According to PBE, Ge2N2O (space group Cmc21) (+1.5% biaxial strain in the (001) plane) has a mean atomic volume of 14.8 Å3/atom. In experiments on unstrained Ge2N2O (Cmc21), the volume is 13.68 Å³/atom (diffraction).

At the PBEsol level, Sr2HfTiO6 (space group #123) (P = 12 GPa) shows a mean atomic volume of 12.1 Å3/atom.

According to PBEsol, Sn2GeSiO8 (space group #82) has a mean atomic volume of 10.1 Å3/atom.

At the PBEsol level, Cd5SeTe4 (space group #139) (+1% strain applied along the [110] axis) shows a mean atomic volume of 26.3 Å3/atom.

At the r2SCAN level, cubic CsGeI3 (space group #221) shows a mean atomic volume of 42.4 Å3/atom. In the lab, CsGeI3 (R3m) shows a volume of 42.79 Å³/atom (293 K, diffraction).

At the MACE-MPA-0 (machine-learned potential) level, PbFe2SnO6 (space group #123) shows a mean atomic volume of 12.2 Å3/atom.

At the PBEsol level, Cu3Ga (space group #221) shows a mean atomic volume of 12.0 Å3/atom.

At the rev-vdW-DF2 level, Ga3AlB2N6 (space group #8) shows a mean atomic volume of 12.9 Å3/atom.

According to PBEsol, MnFe2Co (space group #65) has a mean atomic volume of 10.8 Å3/atom.

At the PET-OMat-S (machine-learned potential) level, CrPd3Co2O6 (space group #12) ((001) in-plane biaxial strain of -0.75%) shows a mean atomic volume of 10.8 Å3/atom.

At the r2SCAN level, Pb2TiZrO6 (space group #225) shows a mean atomic volume of 13.2 Å3/atom.

According to PBEsol, Si5Ge3Sn2 (space group #160) (P = 2 GPa) has a mean atomic volume of 22.5 Å3/atom.

At the PET-OMAD-S (machine-learned potential) level, PbGeSTe (space group #25) shows a mean atomic volume of 26.7 Å3/atom.

At the PBE level, La2ScGaO6 (space group #225) shows a mean atomic volume of 12.7 Å3/atom.

According to PET-OMAD-S (machine-learned potential), HfWTaC3 (space group #156) has a mean atomic volume of 11.1 Å3/atom.

According to PBEsol, MgZnSSe (space group #156) has a mean atomic volume of 22.5 Å3/atom.

According to PET-OMAD-S (machine-learned potential), AlIn3Sb2N2 (space group #35) (P = 3 GPa) has a mean atomic volume of 21.0 Å3/atom.

According to CHGNet 0.3.0 (machine-learned potential), ZnSiO3 (space group #12) has a mean atomic volume of 9.8 Å3/atom. Experimentally, ZnSiO3 (C2/c) has a volume of 11.05 Å³/atom (diffraction).

According to PBEsol, hcp Au (space group #194) (initially HCP) has a mean atomic volume of 17.0 Å3/atom. As measured, it has a volume of 17.77 Å³/atom (diffraction).

At the MACE-MPA-0 (machine-learned potential) level, IrPt2NiSi4 (space group #6) shows a mean atomic volume of 14.3 Å3/atom.

At the r2SCAN level, LiTiO3 (space group P4mm) shows a mean atomic volume of 11.6 Å3/atom.

At the optB88-vdW level, WSSe (space group P-3m1) shows a mean atomic volume of 19.9 Å3/atom.

At the MACE-MPA-0+D3(BJ) (machine-learned potential) level, YLuO3 (space group #155) shows a mean atomic volume of 14.0 Å3/atom.

According to PBEsol, Sc4Al3N7 (space group Immm) has a mean atomic volume of 10.0 Å3/atom.

At the PBE+D3(BJ) level, WTaS4 (space group #187) shows a mean atomic volume of 18.1 Å3/atom.

According to r2SCAN, Ba4PbZr5O15 (space group P4/mmm) has a mean atomic volume of 14.8 Å3/atom.

According to r2SCAN, In8P7As (space group #8) has a mean atomic volume of 26.1 Å3/atom.

According to PBEsol, hexagonal diamond Si ((0001) in-plane biaxial strain of -2.25%) has a mean atomic volume of 19.3 Å3/atom. When unstrained Si (Fd-3m) is measured, the volume is 20.02 Å³/atom (298 K, diffraction).

At the r2SCAN level, CoTiF6 (space group #123) (P4/mmm configuration, 67% heteroatomic pairs) shows a mean atomic volume of 14.6 Å3/atom.

At the r²SCAN+D3(BJ)-ATM level, CaTiO3 (space group #99) shows a mean atomic volume of 11.6 Å3/atom. In the lab, CaTiO3 (Pnma) shows a volume of 11.18 Å³/atom (diffraction).

According to PET-OMAD-S+D3(BJ) (machine-learned potential), Mg7ZnO8 (space group Cmmm) (-1.5% uniaxial strain along [100]) has a mean atomic volume of 9.1 Å3/atom.

At the PBE level, Sr2SnZrO6 (space group #38) shows a mean atomic volume of 14.2 Å3/atom.